Simulation summary

When AlScO3 (P3m1) (at 4.5 GPa) is calculated with DFT-PBEsol, the mean atomic volume is 10.5 Å3/atom. In experiments on AlScO3 (Pnma) at ambient pressure, the volume is 9.30 Å³/atom (293 K, diffraction).
When open-framework Si (Si24) (under biaxial strain of -1.5% in the (001) plane) is calculated with SCC-DFTB (tight binding), the mean atomic volume is 21.5 Å3/atom. In experiments on unstrained Si (Fd-3m), the volume is 20.02 Å³/atom (diffraction).
We ran GLLB-SC on ilmenite-type CdSnO3 and found that its calculated smallest valence-to-conduction band gap at the same k-point is 3.162 eV. Experimentally, it has a band gap of 3.07 eV (ilmenite).
When BaPtAs (P213, cubic) is calculated with DFT-PBE, the volumetric mass density is 8.518 g/cc, the mean nearest-neighbour (NN) spacing is 2.759 Å, the unit-cell parameter a is 6.823 Å and the mean As-site bond distance (CN = 3) is 2.473 Å. In the lab, it shows a = 6.716 Å (SrSi2-type derivative).
We ran PET-OMAD-S (machine-learned potential) on a sheet of HfTiSe4 (+4% uniaxial strain along the shortest lattice vector, other dimensions fixed) and found that its strain energy is 10.67 meV per atom and its uniaxial membrane stress (negative in compression) is 2.215 N/m.
When Mg3Cd3S5Se (P3m1, trigonal) is calculated with DFT-r2SCAN, the orientationally averaged effective hole mass (harmonic average) is 0.508 m_0.
When Y3AlO6 (R3, rhombohedral) is calculated with PBE0@PBE, the calculated band gap is 7.04 eV.
When AuAgSn (R3m, rhombohedral) is calculated with TPSS, the average DOS within approximately ±0.2 eV of the Fermi level is 0.358 states/eV per atom.
We ran r2SCAN+rVV10 on Al2SeS (P-6m2, hexagonal) (under biaxial strain of -0.75% in the (0001) plane) and found that its strain energy is 1.158 meV per atom and its mean in-plane stress (negative in compression) is -1.036 GPa.
We ran DFT-PBEsol on WMoN2 (Pmm2, orthorhombic) (under biaxial strain of -3% in the (100) plane) and found that its mean atomic volume is 9.7 Å3/atom.
When ScNi6C2Te2 (Pm, monoclinic) (under biaxial strain of -1.2% in the (100) plane) is calculated with DFT-PBEsol, the unit-cell parameter a is 6.485 Å, the lattice constant b is 3.557 Å, the c-axis length is 6.950 Å, the volumetric mass density is 7.250 g/cc, the mean nearest-neighbour (NN) spacing is 2.019 Å and the minimum first-shell coordination distance d_min of C is 1.806 Å.
We ran PBEsol+SOC on Sn3Ge3Si2 (P3m1) and found that its average DOS within approximately ±0.2 eV of the Fermi level is 0.080 states/eV per atom.
We ran DFT-PBE on Ag3ScF2Cl4 (I4/mmm, tetragonal) and found that its mean atomic volume is 29.0 Å3/atom.
We ran TPSS on MgHF (F-43m, cubic) and found that its orientationally averaged effective hole mass (harmonic average) is 0.908 m_0.
When Sc6BSnSi (P-6) is calculated with DFT-PBEsol, the mean atomic volume is 19.4 Å3/atom.
We ran DFT-PBE on Y2Ag5Al (R-3m, rhombohedral) and found that its average DOS within approximately ±0.2 eV of the Fermi level is 0.579 states/eV per atom.
When Hf4ZrN5 (I4/m) (+1.6% biaxial strain in the (001) plane, other dimensions held) is calculated with DFT-r2SCAN, the calculated band gap is 0.00 eV.
We ran DFT-PBE on Pb4SSe2Te (P3m1, trigonal) and found that its orientationally averaged effective hole mass (harmonic average) is 0.627 m_0, its second-order elastic constant C11 is 37.53 GPa, its second-order elastic constant C12 is 40.46 GPa, its second-order elastic constant C13 is 19.42 GPa and its second-order elastic constant C33 is 22.17 GPa.
We ran r2SCAN+rVV10 on laitakarite (Bi4Se3) (+1.6% (0001) biaxial strain, out-of-plane dimension fixed) (remark: doubtful: so small a gap may close between the k-points) and found that its calculated band gap is 0.05 eV.
When ZrSn2S6 (P-3m1, trigonal) (under 3 GPa pressure) is calculated with DFT (LDA), the calculated band gap is 0.46 eV.
When CoAgCu2 (Pmm2, orthorhombic) (uniaxial strain ∥ [001]: -1.6%) is calculated with DFT (LDA), the magnetic moment per atom is 0.35 μB per atom.
When Co3Cu3Sn2 (Pmm2, orthorhombic) (uniaxial strain ∥ [100]: +1.2%) is calculated with DFT-PBEsol, the unit-cell parameter a is 4.290 Å, the lattice constant b is 5.301 Å, the c-axis length is 4.573 Å, the volumetric mass density is 9.658 g/cc, the mean nearest-neighbour (NN) spacing is 2.527 Å and the minimum first-shell coordination distance d_min of Cu is 2.470 Å.
We ran DFT-PBE on Hf3Ti5Si8 (Pm, monoclinic) and found that its unit-cell parameter a is 6.709 Å, its lattice constant b is 3.709 Å, its c-axis length is 10.21 Å, its volumetric mass density is 6.534 g/cc, its mean nearest-neighbour (NN) spacing is 2.524 Å and its ∠(a, c) of the conventional cell is 90.30 deg.
When SnCuO2 (P4mm) (at 4 GPa) is calculated with revPBE+D3(BJ), the average DOS within approximately ±0.2 eV of the Fermi level is 0.494 states/eV per atom and the average Fermi velocity is 3.299 10⁵ m/s.